crystal, space group, system, experiment, functional, volume per atom [Å³ per atom]
Au3Al2GaSe6, C2/m, -, -, rMS-RPBEl, 23.7
B19 TiPt, -, (001) in-plane biaxial strain of +2%, unstrained TiPt (Pm-3m): volume 16.26 Å³/atom (diffraction), DFT-HSE06, 15.7
BaCu2Si2N, I4/mmm, -, -, DFT-r2SCAN, 16.5
InAlN2 (indium aluminum nitride), P3m1, -, -, DFT-PBEsol, 12.9
Ba-Sr-Mg compound BaSr2Mg, P4mm, -, -, DFT-PBEsol, 45.9
Pb2Zn2Se3Te, R3m, -, -, r²SCAN+rVV10, 30.8
Nb-Fe-Re compound Nb10FeRe, I4/mmm, -, -, DFT-PBEsol, 16.6
Ca2Cd3Se4Te, Cm, -, -, DFT-PBEsol, 24.6